Calculated properties

compound; space group; case; measured; theory; remark; result
VRh₂Ni; P4/mmm, #123; -; -; GGA-PBEsol; without LO-TO splitting; top zone-centre optical mode 258 cm^-1
Ga₂B₂AsSb₃; R3m, #160; -; -; GGA-PBEsol; -; formation energy from the elements 0.19 eV/atom
ZrCo₂P₂; P3̄m1, #164; -; -; MACE-MPA-0 (machine-learned potential); -; volume per atom 14.1 A^3/atom
Ba₂TaSnO₆; P4/mmm, #123; at 12 GPa; -; GGA-PBEsol; -; volume per atom 13.1 A^3/atom
ordered ZnS₀.₁₂₅Se₀.₈₇₅; P3m1, #156; -; -; TASK; -; calculated minimum vertical band gap 2.967 eV
ordered Sn₀.₁₂₅Si₀.₃₇₅Ge₀.₅; P3m1, #156; -; -; GFN1-xTB (tight binding); without LO-TO splitting; top zone-centre optical mode 409 cm^-1
Fe2P-type Pt₂Ge; -; -; a = 6.68, c = 3.53 Å (Fe2P type); r²SCAN; -; "lattice parameter a 6.721 Å; cell parameter along the c axis 3.560 Å; ρ 16.55 g/cc; average distance from each atom to its closest neighbor 2.482 Å; average distance between Pt and its 10 nearest neighbours 2.775 Å"
Ga2AlNAs2; I-4m2; at 10 GPa; -; GGA-PBEsol; -; frequency of the lowest Γ-point optical mode (negative values denote imaginary frequencies) 51.06 cm^-1
GaAsS4; I-4; at 3 GPa; -; HSE06; -; calculated band-gap energy 2.50 eV
ordered Sn₀.₂₅Ge₀.₇₅; P4̄m2, #115; +1% biaxial strain in the (001) plane; -; LDA; -; "D(E) averaged from about 0.2 eV below to about 0.2 eV above E_F 0.073 states/eV per atom; energy relative to the unstrained structure 1.646 meV/atom; half-trace of the in-plane stress tensor (compression negative) 0.972 GPa"
ZnIn₄As₄S; R3m, #160; -; -; GGA-PBEsol; -; frequency of the lowest Γ-point optical mode (negative values denote imaginary frequencies) 30.68 cm^-1
ordered AcLuTe₀.₅S₂.₅; Amm2, #38; -; -; HSE06; -; volume per atom 26.4 A^3/atom
In₅AlP₆; P4̄m2, #115; -; -; GGA-PBEsol; -; formation energy from the elements -0.26 eV/atom
LiLaSe₂; P3̄m1, #164; -; -; GGA-PBEsol; -; "stiffness matrix element C13 9.15 GPa; stiffness matrix element C33 69.28 GPa; stiffness matrix element C44 9.51 GPa; Poisson's ratio (Hill) 0.289; longitudinal sound speed in the polycrystalline material 3.411 km/s; v_t (polycrystal) 1.857 km/s"
MoZr₃STe₇; P3m1, #156; -; -; rVV10; -; "D(E) averaged from about 0.4 eV below to about 0.4 eV above E_F 0.537 states/eV per atom; shear modulus (VRH average) 19.62 GPa; polycrystalline Young's modulus (Hill) 48.83 GPa; stiffness matrix element C11 78.44 GPa; stiffness matrix element C12 18.30 GPa; stiffness matrix element C13 17.48 GPa"
Ca₂Pd₂In; Immm, #71; on the lattice of Ca2Pd2Ag; -; optB88-vdW; -; D(E) averaged from about 0.2 eV below to about 0.2 eV above E_F 0.574 states/eV per atom
Ge₂ScSbSe₅; R3m, #160; -; -; optB86b-vdW; doubtful: the gap is so narrow that the bands may be crossed or inverted; calculated band-gap energy 0.03 eV
IrPt₃; Cmmm, #65; -; -; r²SCAN; -; "ρ 21.50 g/cc; average distance from each atom to its closest neighbor 2.762 Å; lattice parameter a 5.525 Å; unit-cell edge length b 7.802 Å; cell parameter along the c axis 2.785 Å; mean distance d_avg of the 12 nearest atoms from the Pt site 2.769 Å"
Ca₂Pt₃Zn; R3̄m, #166; -; -; HSE06; -; formation energy from the elements -0.99 eV/atom
K₂NaNbSe₄; I4̄2m, #121; -; -; r²SCAN; -; frequency of the lowest Γ-point optical mode (negative values denote imaginary frequencies) 62.88 cm^-1
K₂LiYI₆; R3, #146; -; -; GGA-PBEsol; -; bulk modulus B_0 15 GPa
Al₃SbAs₂; I4̄m2, #119; -; -; GGA-PBEsol; -; bulk modulus B_0 65 GPa
RuPt₂Ag; P4/mmm, #123; -; -; PET-OMAD-S (machine-learned potential); -; frequency of the lowest Γ-point optical mode (negative values denote imaginary frequencies) 88.88 cm^-1
Ta₂SiP₃; P4̄m2, #115; -; -; MACE-MPA-0 (machine-learned potential); -; "stiffness matrix element C44 78.44 GPa; Poisson's ratio (Hill) 0.281; longitudinal sound speed in the polycrystalline material 5.437 km/s; v_t (polycrystal) 2.999 km/s; θ_D from the mean sound velocity 406.4 K"
ScAl₂; P6/mmm, #191; -; -; HSE06; without LO-TO splitting; top zone-centre optical mode 369 cm^-1
CaZn₂P₂; P3̄m1, #164; -; thermal conductivity 3.3 W/(m K) (295 K, experimental lattice thermal conductivity); PET-OMat-S (machine-learned potential); -; "directionally averaged lattice thermal conductivity κ_L at 300 K 4.917 W/mK; lattice thermal conductivity perpendicular to the c axis at 300 K 5.426 W/mK; κ_L along the c axis at 300 K 3.897 W/mK; average lattice thermal conductivity of the isotopically pure crystal at 300 K 5.052 W/mK"
ordered HgSn₀.₅Si₀.₅As₂; I4̄, #82; -1% biaxial strain in the (001) plane; -; r²SCAN; without LO-TO splitting; top zone-centre optical mode 365 cm^-1
Al₂AsBi; I4̄2d, #122; -; -; GGA-PBEsol; -; frequency of the lowest Γ-point optical mode (negative values denote imaginary frequencies) 52.48 cm^-1
SmIr₂Si₂; I4/mmm, #139; -; -; GGA-PBEsol; -; formation energy from the elements -1.04 eV/atom
Pb₃HgSe₂Te₂; R3m, #160; -; -; r²SCAN; -; formation energy from the elements -0.44 eV/atom
ordered Cd₀.₅Zn₀.₅S; Pmn2₁, #31; on the lattice of HgZnS2; -; HSE06; without LO-TO splitting; top zone-centre optical mode 315 cm^-1
HfTi₃CN₃; Pm3̄m, #221; -; -; LDA; without LO-TO splitting; top zone-centre optical mode 634 cm^-1